Sc2O3 (space group Fdd2)
functional: DFT (PBE)
remark: doubtful: it includes the strain energy of another functional's geometry
formation energy from the elements: -3.39 eV per atom
experiment: Sc2O3 (C-type (bcc), Ia-3): formation enthalpy = -3.957 eV/atom (298.15 K)

Pt2GeSi (space group Pmn21)
functional: r²SCAN+rVV10
remark: doubtful: it includes the strain energy of another functional's geometry
formation energy from the elements: -0.58 eV per atom

Bi1 Ca2 O6 Ta1 (space group P4/mmm, tetragonal)
functional: DFT (PBE)
formation energy from the elements: -2.16 eV per atom

C1 Hf5 N4 (space group I4/m, tetragonal)
functional: DFT-LDA
formation energy from the elements: -2.19 eV per atom

Ga1 Ge1 Sb1 Te4, two-dimensional (2D) nanosheet
functional: DFT-LDA
remark: doubtful: it includes the strain energy of another functional's geometry
formation energy from the elements: -0.07 eV per atom

6H-SiC, initial symmetry P63mc, configuration 2
functional: DFT (PBEsol)
formation energy from the elements: -0.27 eV per atom
experiment: formation enthalpy = -65.2 kJ/mol (6H, 298 K)

4H-BaRuO$_{3}$ (space group P6$_{3}$/mmc, hexagonal)
functional: DFT (PBEsol)
formation energy from the elements: -1.91 eV per atom

Al1 As1 P1 Sb1 (space group Pmn2$_{1}$, orthorhombic)
functional: DFT (PBEsol)
formation energy from the elements: -0.05 eV per atom

Ca1 Fe2 O4 (space group I4$_{1}$/amd, tetragonal)
functional: MS2
remark: doubtful: it includes the strain energy of another functional's geometry
formation energy from the elements: -2.01 eV per atom
experiment: Ca1 Fe2 O4 (Pnma): formation enthalpy = -1480 kJ/mol (298 K, thermochemical tables)

Hg1 Pb1 Te3 Zn1 (space group P3m1, trigonal)
functional: PET-OMAD-S (machine-learned potential)
formation energy from the elements: -0.19 eV per atom

Co1 Ni2 Pt3 Si3 (space group P3m1, trigonal)
functional: r2SCAN meta-GGA
remark: doubtful: it includes the strain energy of another functional's geometry
formation energy from the elements: -0.30 eV per atom

Pb2SnZrO6 (space group P4/mmm)
functional: r2SCAN meta-GGA
formation energy from the elements: -2.11 eV per atom